DFT results

## IrAsSe (P2_13)
GGA-PBEsol results
maximum zone-centre phonon frequency ω_max of the modelled cell: 277.5 cm⁻¹

## Zr3Cu4Ge2 (P-62m)
MS-B86bl results
atomic volume: 15.7 Å³/atom

## ordered CdS0.25Se0.75 (Pmn2_1), at 4.5 gigapascals
HSE results
remark: without LO-TO splitting
highest-frequency Γ mode without LO–TO splitting: 296 cm⁻¹

## Ti6O (P-31m), ε_[11-20] = -2%, uniaxial
r²SCAN results
atomic volume: 15.1 Å³/atom
experiment: unstrained Ti6O (P-31m): volume = 15.43 Å³/atom (diffraction)

## ordered Cs0.6Li0.4Br (Imm2)
AM05 results
calculated E_gap: 4.41 eV

## Al3PSb2 (I-4m2), (110)-plane biaxial strain: -0.5%
r2SCANh results
calculated E_gap: 1.61 eV

## Sc2PtPd (Fm-3m)
PBEsol+DMFT results
maximum PM-phase persistent d-shell moment: 0.019 μB
max. d-shell μ_inst: 0.738 μB
quasi-particle mass in units of the bare band mass: 1.005

## CdHg2Zn3S6 (Pmm2)
HSE results
calculated lowest direct band-gap energy E_dir: 1.849 eV

## CaNi4O8 (R-3m), ε_[0001] = -0.5%, uniaxial
HSE results
largest single-site spin moment (m_max): 1.732 μB
strain energy: 0.125 meV/atom
applied uniaxial stress (σ > 0 for tension): -0.664 GPa

## La2AlSi2 (Immm), on the lattice of Y2AlSi2
HSE results
calculated E_gap: 0.00 eV

## LuH2O2Cl (P2_1/m)
ωB97X results
calculated lowest direct band-gap energy E_dir: 11.52 eV

## Mg5HgO6 (P4/mmm)
MACE-MPA-0 (machine-learned potential) results
elastic stiffness coefficient c44: 68.47 GPa
Poisson's ratio from the Hill-averaged bulk and shear moduli: 0.259
longitudinal sound velocity v_l (polycrystalline): 6.271 km s⁻¹
S-wave velocity of the polycrystalline material: 3.574 km s⁻¹
Debye temperature derived from elastic moduli: 533.9 K